[PET-OMat-S (machine-learned potential)] Al2PdFe2B2 (Cmmm, No. 65), under biaxial strain of -2.4% in the (001) plane: volume = 10.3 Å³/atom
[PBEsol] Ca2Ni4AgBi3 (P-4m2), on the lattice of Ca2Ni4AgSb3 (remark: doubtful): density of states within about 0.2 eV of the Fermi level = 0.515 states/eV per atom
[HSE06+D3(BJ)] Sn2VHfS8 (P3m1, No. 156), +1% (0001) biaxial strain, out-of-plane dimension fixed (remark: doubtful): calculated band gap = 0.46 eV
[WC] rock-salt tantalum(IV) carbide: volume = 11.0 Å³/atom; vs experiment: volume 11.04 Å³/atom (diffraction)
[r²SCAN] Ge2Bi2Te5 (P1), P1 order with 61% unlike pairs: volume = 33.3 Å³/atom
[LAK] Co7Fe (Fm-3m, No. 225): density of states within about 0.2 eV of the Fermi level = 0.647 states/eV per atom, spin polarisation near the Fermi level = -55.92 %, largest spin moment on one atom = 3.047 μB
[OFR2] Ag4Pd4La3 (Immm, No. 71): formation energy = -0.51 eV/atom
[OFR2] Ag3Au8 (C2/m, No. 12), +3% (001) biaxial strain, out-of-plane dimension fixed: calculated band gap = 0.00 eV